Computed values

We ran GGA-PBEsol on PbCdSnTe3 (Cm) (+3% axial strain in the [100] direction) and found that its atomic volume is 31 Å³ per atom.

We ran GGA-PBE on Pb3CdSe4 (R-3m) and found that its formation enthalpy is -0.5 eV per atom.

We ran HSE on ordered AlP0.2As0.8 (I-4m2) and found that its calculated lowest direct bandgap is 2.311 eV.

We ran revTPSS on LaYAl2O6 (I-42m) and found that its formation enthalpy is -3.4 eV per atom.

When ordered MnSe0.5Te0.5 (R3m) (collinear AFM, moments changing sign from one (10-10) plane to the next) is calculated with GGA-PBEsol, the atomic volume is 25 Å³ per atom.

We ran rev-vdW-DF2 on Ge8SSe7 (Pm) (+1.2% biaxial strain in the (001) plane) and found that its longest S–neighbour distance in the first coordination sphere is 2.499 angstrom and its relative change in the (001) interplanar spacing is -0.443 %.

We ran r²SCAN on CaCu5 (P6/mmm) (+1.5% biaxial strain in the (0001) plane) and found that its unit-cell parameter a is 5.145 angstrom, its lattice parameter c is 3.938 angstrom, its mass density is 6.580 g/cm^3, its mean nearest-neighbour distance is 2.551 angstrom, its minimum first-shell coordination distance d_min of Ca is 2.971 angstrom and its longest Ca–neighbour distance in the first coordination sphere is 3.240 angstrom. As measured, unstrained CaCu5 (CaCu5 type, P6/mmm) has a = 5.09, c = 4.09 Å.

We ran GGA-PBE on Hf4Co2C (Fd-3m) and found that its atomic volume is 16 Å³ per atom.

When Ba4HfO6 (R-3c) (+1.5% uniaxial strain along [0001], other dimensions held) is calculated with GGA-PBEsol (remark: doubtful), the energy relative to the unstrained structure is 2.266 meV per atom.

When tetragonal BaTiO3 (P4mm) (+0.5% (100) biaxial strain) is calculated with GGA-PBEsol, the lowest optical-branch frequency at the BZ center (negative for an imaginary mode) is -141.6 cm⁻¹, the orientationally averaged electronic relative permittivity ε_r,∞ is 6.153 and the directionally averaged long-wavelength refractive index is 2.481. In experiments on unstrained BaTiO3 (P4mm), the electronic permittivity is 5.76 (square of refractive index) and the refractive index is 2.365 (at 546 nm).

We ran HSE on raspite (PbWO4) (-0.5% axial strain in the [100] direction) and found that its calculated band gap is 3.6 eV. Measurements on unstrained PbWO4 (P21/c) find an optical gap of 3.75 eV (6 K, exciton band from reflectance with Kramers-Kronig analysis).

When TaVWC2 (R3m) is calculated with GGA-PBEsol, the mass density is 12.95 g/cm^3, the mean nearest-neighbour distance is 2.106 angstrom, the unit-cell parameter a is 3.020 angstrom, the lattice parameter c is 21.43 angstrom and the average of the 3 shortest interatomic distances from the Ta site is 2.139 angstrom.

We ran GGA-PBEsol on MnZrO3 (R-3) and found that its maximum site-projected spin moment is 4.283 μB.

We ran PET-OMAD-S (machine-learned potential) on ordered Cs0.5Li1.5S (P-3m1) (-2% (0001) biaxial strain) and found that its atomic volume is 31 Å³ per atom.

We ran PET-OMAD-S (machine-learned potential) on ordered InP0.5As0.5 (P-4m2) (+2% (001) biaxial strain) and found that its atomic volume is 27 Å³ per atom.

When LaYLu2O6 (Pm) (+1% axial strain in the [100] direction) is calculated with PET-OMAD-S (machine-learned potential), the energy relative to the unstrained structure is 0.684 meV per atom and the axial stress under uniaxial loading (tensile positive) is 1.517 GPa.

When an ultrathin sheet of ZrSnTe4 (in-plane ε_xx = ε_yy = +2%) is calculated with GGA-PBE, the energy relative to the unstrained structure is 5.291 meV per atom and the avg. in-plane σ_2D (tension > 0) is 0.954 N/m.

We ran LDA (VWN) on IrAl6 (I4/mmm) and found that its calculated band gap is 0.0 eV.

When GaAl2BP4 (P3m1) is calculated with SevenNet-0 (machine-learned potential), the formation enthalpy is -0.4 eV per atom.

When GeSi2O6 (C2) (+3% axial strain in the [100] direction) is calculated with PET-OMat-S (machine-learned potential) (remark: without LO-TO splitting), the highest-frequency Γ mode without LO–TO splitting is 1093 cm⁻¹.

We ran GGA-PBEsol on Al6PAs2Sb3 (P3m1) (+0.75% biaxial strain in the (0001) plane) and found that its relative change in the (0001) interplanar spacing is -0.408 %.

We ran GGA-PBEsol on CuAu-ordered Ga2PAs (P-4m2) (-1% biaxial strain in the (100) plane) and found that its atomic volume is 21 Å³ per atom.

When CoCuInSb (Pmn21) (+2.4% (001) biaxial strain) is calculated with GGA-PBE, the average DOS within approximately ±0.2 eV of the Fermi level is 0.665 states/eV per atom, the energy relative to the unstrained structure is 9.414 meV per atom and the direction-averaged in-plane stress σ_ip (positive for tension) is 3.333 GPa.

When an ultrathin sheet of Pt3TeS2Se3 (in-plane ε_xx = ε_yy = -1%) is calculated with GFN1-xTB (tight binding), the energy relative to the unstrained structure is 1.615 meV per atom and the avg. in-plane σ_2D (tension > 0) is -0.656 N/m.

We ran HSE06@PBE on elpasolite Cs2NaYCl6 (under 1.5 GPa) and found that its calculated lowest direct bandgap is 6.662 eV.

We ran HSE on Cd3Hg3S5Se (P3m1) and found that its calculated lowest direct bandgap is 0.928 eV.

We ran WC on RbLiH2 (P4/mmm) and found that its electron effective mass m* is 0.58 m_e.

When BeZnSe2 (P3m1) is calculated with GW (G₀W₀@PBE), the calculated band gap is 3.5 eV.

When PdCuSnBi (Pmm2) is calculated with GGA-PBE, the average DOS within approximately ±0.2 eV of the Fermi level is 0.472 states/eV per atom.

When MgGeO2 (P4/nmm) is calculated with r²SCAN, the electron effective mass m* is 0.45 m_e.

We ran GGA-PBEsol on D019 Ti3Ga (P63/mmc) and found that its atomic volume is 16 Å³ per atom. When Ti3Ga (P63/mmc) is measured, the volume is 16.54 Å³/atom (diffraction).

When InBBi2 (R3m) is calculated with PET-OMat-S (machine-learned potential), the atomic volume is 28 Å³ per atom.